First-principles data

crystal  symmetry  lab value  theory  band gap by PBE0 [eV]
chalcopyrite MgSiP2  -  band gap 2.34 eV (chalcopyrite, UV-vis-NIR transmittance)  PBE0  2.67
O3-NaScO2  -  -  PBE0  6.58
alpha-LiGaO2  R-3m, no. 166  LiGaO2 (Pna21): band gap 5.2 eV  PBE0  6.73
Cs2Ge2O3  I213, no. 199  -  PBE0  3.05
MnClF  Pmmn, no. 59  -  PBE0  5.67